With DFT (PBE), we obtain for Y3MnRh5 (R-3) a magnetic moment of 0.00 μB/atom. Calculations on NiAg (R-3m, no. 166) with MS2 yield a magnetic moment of 0.48 μB/atom. Calculations on CoCu2Sn (P4mm, no. 99) with DFT (PBEsol) yield a magnetic moment of 0.18 μB/atom. With DFT (PBE), we obtain for G-phase Ti6Ni16Ge7 a magnetic moment of 0.00 μB/atom. With DFT (PBE), we obtain for IrRhCo8 (P3m1, no. 156) a magnetic moment of 1.41 μB/atom. Calculations on LuCeSn6 (P4/mmm, no. 123) with PW91 yield a magnetic moment of 0.10 μB/atom. Calculations on Fe9PtNi2 (P4/mmm, no. 123) with DFT (PBEsol) yield a magnetic moment of 2.11 μB/atom. Calculations on Fe3Co2NbO8 (C2, no. 5) with PBE+U yield a magnetic moment of 0.00 μB/atom. With DFT (r2SCAN), we obtain for CuCo3 (R-3m) a magnetic moment of 1.36 μB/atom. Calculations on Cr3NiBi4 (P-3m1) (on the lattice of Cr3NiSb4) with DFT-LDA yield a magnetic moment of 1.25 μB/atom. With DFT (PBEsol), we obtain for CoCu (R-3m, no. 166) a magnetic moment of 0.78 μB/atom. Calculations on PdCoSi (Amm2, no. 38) with DFT (PBE) yield a magnetic moment of 0.19 μB/atom. Calculations on C14 ZrMn2 (magnetic ordering: ferromagnetic) with DFT (PBEsol) yield a magnetic moment of 0.34 μB/atom. With DFT (PBE), we obtain for Ta2CoC2 (P4/mnc, no. 128) a magnetic moment of 0.00 μB/atom. Calculations on Mn2SiGe (P21, no. 4) (shear strain of +3.38% between the [100] and [010] directions) with DFT (PBE) yield a magnetic moment of 0.51 μB/atom. In experiments on unstrained MnSi0.5Ge0.5 (alloy, B20 cubic chiral, P213), the saturation moment per atom is 0.5 μB (high-field magnetization). With PW91, we obtain for an isolated sheet of TaVSe2S2 (using the TaSnSe2S2 cell parameters) a magnetic moment of 0.32 μB/atom. Calculations on an isolated sheet of CoNiO4 (uniaxial Δa/a_0 = +2%, with a the shortest lattice vector) with DFT (PBE) yield a magnetic moment of 0.17 μB/atom. With DFT (PBE), we obtain for MnCoPtNi (Pmmm, no. 47) a magnetic moment of 1.41 μB/atom. With DFT (PBE), we obtain for Sb2TiAlO6 (Pmm2) (at 2.5 GPa) a magnetic moment of 0.06 μB/atom. Calculations on corundum V2O3 (+1.2% strain applied along the [0001] axis) with DFT (PBEsol) yield a magnetic moment of 0.43 μB/atom. With DFT (PBEsol), we obtain for ThCr2Si2-type CeNi2As2 (remark: doubtful) a magnetic moment of 0.05 μB/atom. Calculations on Cu2MnPbS4 (I-42m, no. 121) with DFT (PBE) yield a magnetic moment of 0.38 μB/atom. With vdW-DF-cx, we obtain for LiCrS2 (P-3m1, no. 164) (remark: not the ground state) a magnetic moment of 0.75 μB/atom. With DFT (PBEsol), we obtain for Li2CeYSe4 (C2/m) (remark: doubtful: the smearing may have much effect on the result) a magnetic moment of 0.12 μB/atom. With DFT (PBE), we obtain for CoFe2O4 (Fd-3m, no. 227) (-2% isotropic strain within the (001) plane) a magnetic moment of 0.71 μB/atom. In the lab, unstrained CoFe2O4 (inverse spinel, Fd-3m) shows a saturation moment per atom of 0.529 μB (extrapolated to 0 K). With DFT (r2SCAN), we obtain for an isolated sheet of VSSe (remark: doubtful) a magnetic moment of 0.35 μB/atom. Calculations on Co7ZnO8 (Cm, no. 8) with DFT (r2SCAN) yield a magnetic moment of 0.19 μB/atom. With DFT (PBE), we obtain for Hf2ZrNi3Si3 (P21/m, no. 11) a magnetic moment of 0.00 μB/atom. With DFT (PBE), we obtain for Be12Cr (I4/mmm, no. 139) a magnetic moment of 0.12 μB/atom. In the lab, it shows a saturation moment per atom of 0.023 μB (Mn12Th type). Calculations on Fe7W (Im-3m, no. 229) (shear strain of +0.75% between the [110] and [001] directions) with PW91 yield a magnetic moment of 1.74 μB/atom. Calculations on La3TiAl2O9 (P4/mmm, no. 123) with DFT (PBE) (remark: doubtful) yield a magnetic moment of 0.04 μB/atom. With DFT (PBEsol), we obtain for PrZnPO (R-3m, no. 166) a magnetic moment of 0.50 μB/atom.